Simulation summary

When an Al-on-Si substitution (Al_Si) in MgSiTe3 (R3m) (1 in 7) is calculated with rVV10, the lattice parameter along the a axis is 3.991 angstrom, the lattice constant c is 31.03 angstrom, the avg. dopant–NN distance (6 neighbors) is 2.840 angstrom and the relative variation of the volume per atom is 0.160 %.
We ran PBEsol on PdSbSe (#198) and found that its lattice parameter along the a axis is 6.313 angstrom, its mass density is 8.110 g/cm³, its average nearest-neighbor distance is 2.614 angstrom and its shortest interatomic distance is 2.597 angstrom. Experimentally, PdSbSe (P213) has a = 6.323 Å and a density of 8.09 g/cm³ (milotaite, calculated from X-ray cell).
We ran r²SCAN on substitutional As on the Se site in ordered HgTe$_{0.75}$Se$_{0.25}$ (#215) (1-in-4 replacement) and found that its lattice parameter along the a axis is 6.469 angstrom, its avg. dopant–NN distance (4 neighbors) is 2.579 angstrom and its relative variation of the volume per atom is -0.662 %.
We ran PBE on VPt$_3$ (#221) and found that its lattice parameter along the a axis is 3.919 angstrom, its mass density is 17.56 g/cm³, its average nearest-neighbor distance is 2.771 angstrom and its shortest interatomic distance is 2.771 angstrom. When it is measured, a = 3.879 Å (diffraction).
We ran PBE on ZrNb$_3$C$_4$ (#166) and found that its lattice parameter along the a axis is 3.206 angstrom and its lattice constant c is 31.46 angstrom.
We ran PBE on rutile VO2 (P42/mnm) and found that its lattice parameter along the a axis is 4.588 angstrom, its lattice constant c is 2.843 angstrom, its mass density is 4.602 g/cm³, its average nearest-neighbor distance is 1.925 angstrom and its shortest interatomic distance is 1.925 angstrom. In experiments on VO2 (P42/mnm), a = 4.554, c = 2.856 Å (rutile, high-temperature metallic phase) and the density is 4.65 g/cm³ (C4 (rutile type)).
We ran PBEsol on substitutional Ge on the Si site (9-fold site) in BaMg$_4$Si$_3$ (#123) (8.33% Ge substitution) and found that its lattice parameter along the a axis is 4.582 angstrom, its lattice constant c is 8.541 angstrom, its average nearest-neighbor distance at the doped site is 2.467 angstrom and its relative variation of the volume per atom is 0.263 %.
We ran r2SCAN+D3(BJ) on substitutional Ge on the Ga site (site 2 of 4) in Ga$_4$TeSe$_2$S (#156) (1-in-16 replacement) and found that its lattice parameter along the a axis is 3.821 angstrom, its lattice constant c is 16.16 angstrom, its avg. dopant–NN distance (4 neighbors) is 2.484 angstrom and its relative variation of the volume per atom is 0.784 %.
When substitutional La on the Sc site in double perovskite Ba$_2$ScNbO$_6$ (1-in-4 replacement) is calculated with r²SCAN, the lattice parameter along the a axis is 8.359 angstrom, the avg. dopant–NN distance (6 neighbors) is 2.297 angstrom and the relative variation of the volume per atom is 4.236 %.
When Cr$_2$GaC MAX phase is calculated with PBEsol, the lattice parameter along the a axis is 2.831 angstrom, the lattice constant c is 12.38 angstrom, the mass density is 7.179 g/cm³, the average nearest-neighbor distance is 2.112 angstrom and the shortest interatomic distance is 1.944 angstrom. Experimentally, it has a = 2.88, c = 12.61 Å and a density of 6.81 g/cm³ (theoretical density from lattice parameters).
We ran PBE on In substituting for Cr in BaCrO2 (P4/mmm) (1 in 8) and found that its lattice parameter along the a axis is 4.067 angstrom, its lattice constant c is 3.896 angstrom, its avg. dopant–NN distance (4 neighbors) is 2.239 angstrom and its relative variation of the volume per atom is 2.304 %.
When substitutional I on the S site in antifluorite Rb$_2$S (12.5% I substitution) is calculated with PBEsol, the lattice parameter along the a axis is 7.818 angstrom, the avg. dopant–NN distance (8 neighbors) is 3.660 angstrom and the relative variation of the volume per atom is 6.093 %.
When ordered Sc$_{0.5}$In$_{0.5}$N (#166) is calculated with PBEsol, the lattice parameter along the a axis is 3.237 angstrom and the lattice constant c is 31.41 angstrom.
We ran PBE on CdHgTe2 (P3m1) and found that its lattice parameter along the a axis is 4.679 angstrom, its lattice constant c is 7.670 angstrom, its mass density is 6.490 g/cm³, its average nearest-neighbor distance is 2.865 angstrom and its shortest interatomic distance is 2.861 angstrom.
When Li$_2$AgSb (#216) is calculated with r²SCAN, the lattice parameter along the a axis is 6.615 angstrom, the mass density is 5.587 g/cm³, the average nearest-neighbor distance is 2.865 angstrom and the average distance between Sb and its 8 nearest neighbours is 2.865 angstrom. In experiments on it, a = 6.583 Å (diffraction).
When substitutional S on the P site (site 2 of 2) in Ti$_2$P (#157) (1-in-9 replacement) is calculated with PBEsol, the lattice parameter along the a axis is 6.552 angstrom, the lattice constant c is 3.455 angstrom, the avg. dopant–NN distance (9 neighbors) is 2.583 angstrom and the relative variation of the volume per atom is -0.367 %.
When CdHfO3 (C2/m) is calculated with PBE, the lattice parameter along the a axis is 12.21 angstrom, the unit-cell parameter b is 3.282 angstrom, the lattice constant c is 7.382 angstrom, the mass density is 7.957 g/cm³, the average nearest-neighbor distance is 2.078 angstrom and the angle β between the conventional lattice vectors a and c is 107.1 degrees.
We ran PBE on a (110) film of Mo (film thickness ~9 Å) and found that its lattice parameter along the a axis is 3.163 angstrom, its unit-cell parameter b is 4.473 angstrom, its average nearest-neighbor distance is 2.661 angstrom and its vertical height h between the lowest and highest atoms is 6.528 angstrom.
We ran r²SCAN on MgSc$_2$S$_4$ (#141) and found that its lattice parameter along the a axis is 7.541 angstrom and its lattice constant c is 10.66 angstrom.
When Te-I is calculated with PBEsol, the lattice parameter along the a axis is 4.297 angstrom, the lattice constant c is 5.949 angstrom, the mass density is 6.683 g/cm³, the average nearest-neighbor distance is 2.903 angstrom and the shortest interatomic distance is 2.903 angstrom. As measured, it has a = 4.457, c = 5.927 Å (A8, hexagonal, 298 K) and a density of 6.24 g/cm³ (hexagonal-rhombohedral, metallic).
When substitutional Sb on the Se site in WSeTe (#186) (1-in-8 replacement) is calculated with r2SCAN+D3(BJ), the lattice parameter along the a axis is 3.440 angstrom, the lattice constant c is 13.43 angstrom, the avg. dopant–NN distance (3 neighbors) is 2.716 angstrom and the relative variation of the volume per atom is 0.540 %.
We ran PBE on Ga$_2$AlP$_2$Sb (#119) and found that its lattice parameter along the a axis is 4.064 angstrom, its lattice constant c is 17.14 angstrom, its mass density is 4.109 g/cm³, its average nearest-neighbor distance is 2.453 angstrom and its shortest interatomic distance is 2.414 angstrom.
When NbP (Imm2) (under +0.75% of biaxial strain in the (100) plane) is calculated with PBEsol, the lattice parameter along the a axis is 3.300 angstrom, the unit-cell parameter b is 3.344 angstrom and the lattice constant c is 11.37 angstrom.
When PdCoNi (#156) is calculated with PBEsol, the lattice parameter along the a axis is 2.594 angstrom, the lattice constant c is 6.201 angstrom, the mass density is 10.30 g/cm³, the average nearest-neighbor distance is 2.471 angstrom and the average distance between Pd and its 12 nearest neighbours is 2.610 angstrom.
We ran PBEsol on TaNb2CN2 (Immm) and found that its lattice parameter along the a axis is 3.118 angstrom, its unit-cell parameter b is 4.398 angstrom and its lattice constant c is 9.350 angstrom.
We ran PBEsol on MnCoNi6 (P4/mmm) and found that its lattice parameter along the a axis is 3.484 angstrom and its lattice constant c is 7.007 angstrom.
When CuIn5Se8 (F-43m) is calculated with r²SCAN, the lattice parameter along the a axis is 11.27 angstrom.
When substitutional Co on the Pt site in FePtPdNi (#47) (25% Co substitution) is calculated with PBEsol, the lattice parameter along the a axis is 3.596 angstrom, the unit-cell parameter b is 3.739 angstrom, the lattice constant c is 3.793 angstrom, the avg. dopant–NN distance (12 neighbors) is 2.579 angstrom and the relative variation of the volume per atom is -2.280 %.
When substitutional Ge on the Al site in CsCl-type IrAl (3.12% Ge substitution) is calculated with r²SCAN, the lattice parameter along the a axis is 2.995 angstrom, the avg. dopant–NN distance (8 neighbors) is 2.579 angstrom and the relative variation of the volume per atom is 0.212 %.
We ran PBE on substitutional Sn on the Al site in ScGa$_2$AlN$_4$ (#156) (1-in-4 replacement) and found that its lattice parameter along the a axis is 3.297 angstrom, its lattice constant c is 10.67 angstrom, its avg. dopant–NN distance (4 neighbors) is 2.121 angstrom and its relative variation of the volume per atom is 3.130 %.
We ran PBE on ordered Sn$_{0.25}$Ge$_{0.75}$ (#31) and found that its lattice parameter along the a axis is 4.214 angstrom, its unit-cell parameter b is 6.956 angstrom, its lattice constant c is 7.313 angstrom, its mass density is 5.215 g/cm³, its average nearest-neighbor distance is 2.536 angstrom and its d$_{min}$ (non-H atoms only) is 2.491 angstrom.
When Sb substituting for Si (site 6 of 6) in SiC (Cm) (1 in 12) is calculated with PBEsol, the lattice parameter along the a axis is 16.27 angstrom, the unit-cell parameter b is 3.111 angstrom, the lattice constant c is 5.522 angstrom, the avg. dopant–NN distance (3 neighbors) is 2.091 angstrom and the relative variation of the volume per atom is 3.387 %.